Computed values

Compound	Symmetry	lab value	Functional	Remark	Bulk modulus [GPa]
MoCoPt2	P4/mmm	-	EAM (force field)	-	227
LuCrRh6	P4/mmm, No. 123	-	MACE-MPA-0 (machine-learned potential)	-	202
CaAg6Sn2	P4/mmm	-	r²SCAN	-	71
LiInSi	F-43m	-	MACE-MPA-0 (machine-learned potential)	-	52
CoAu2Pd	P4/mmm, No. 123	-	EAM (force field)	-	182
ScTaFeGe2	C2/m, No. 12	-	r²SCAN	-	162
RuGe2	I4/mcm, No. 140	-	PET-MAD-S 1.6 (machine-learned potential)	-	133
beta-NiAl	-	bulk modulus 158 GPa	r²SCAN	doubtful	185